First-principles data

| Formula | Space group | Case | experiment | Theory | Remark | Result |
|---|---|---|---|---|---|---|
| Ag3CuAu2Sn2 | Amm2 | - | - | GGA-PBEsol | - | volume 18 Å³/atom |
| PdTe₂ | P-3m1 | - | volume = 23.90 Å³/atom (113 K, diffraction) | BEEF-vdW | - | volume 26 Å³/atom |
| Zn3LaAl8 | P3m1 | - | - | r2SCAN+SOC | - | density of states within about 0.4 eV of the Fermi level 0.427 states/eV per atom |
| WCo2Cu | I4/mmm | on the lattice of WRh2Cu | - | MACE-MPA-0 (machine-learned potential) | - | lowest optical phonon at the zone centre (negative if imaginary) 98.51 cm⁻¹ |
| SnAs | C2/m | - | - | rVV10 | - | volume 29 Å³/atom |
| Ti₂SiO₆ | P-31m | - | - | HSE06 | - | formation energy -2.8 eV/atom |
| CsBr₃ | P-1 | - | - | HSE06 | - | theoretical band gap 2.9 eV |
| GeSiC₂ | P-4m2 | at 2.5 GPa | - | HSE06 | - | theoretical smallest direct gap 2.665 eV |
| YBaSe₂F | P4/mmm | - | - | GLLB-SC | - | electron effective mass 0.37 m_e |
| SnHgAg₂S₄ | I-42m | +0.5% uniaxial strain along [001] | - | HSE06 | - | volume 25 Å³/atom |
| Zr2SSe2Te | Pm | +0.8% uniaxial strain along [001] | - | r2SCAN+D3(BJ) | - | volume 27 Å³/atom |
| InCuSc | P6₃/mmc | - | - | SCAN+rVV10 | - | formation energy -0.5 eV/atom |
| AlV₃ | P4/mmm | - | - | AM05 | - | volume 14 Å³/atom |
| Cr₃V | Immm | - | - | RPA@r2SCAN | - | formation energy 0.0 eV/atom |
| BaRbSb | P6₃/mmc | - | - | GAM | without LO-TO splitting | highest zone-center phonon 89 cm-1 |
| MoV₂N₃ | R32 | - | - | RPA@r2SCAN | - | formation energy -0.9 eV/atom |
| In₃SbTe₂ | P-3m1 | - | - | rMS-RPBEl | - | density of states within about 0.2 eV of the Fermi level 0.301 states/eV per atom |
| Sc3Zr | Cmmm | - | - | GGA-PBEsol | without LO-TO splitting | highest zone-center phonon 201 cm-1 |
| ZrHfGeN | P-6m2 | - | - | HSE06 | - | theoretical band gap 0.0 eV |
| AcBr₂I | Cmcm | +3% uniaxial strain along [010] | - | r²SCAN | without LO-TO splitting | highest zone-center phonon 145 cm-1 |
| Pd₂HfSi | P6₃/mmc | on the lattice of HfPd2Al | - | GAM | - | density of states within about 0.2 eV of the Fermi level 0.631 states/eV per atom |
| In₂Rh₄NbTa₃ | Amm2 | +1.6% biaxial strain in the (010) plane, other dimensions held | - | WC | - | density of states within about 0.2 eV of the Fermi level 0.759 states/eV per atom |
| CuIr3 | Cmmm | - | - | GGA-PBEsol | - | volume 14 Å³/atom |
| BaSrCdCl6 | Imm2 | - | - | GGA-PBEsol | - | volume 27 Å³/atom |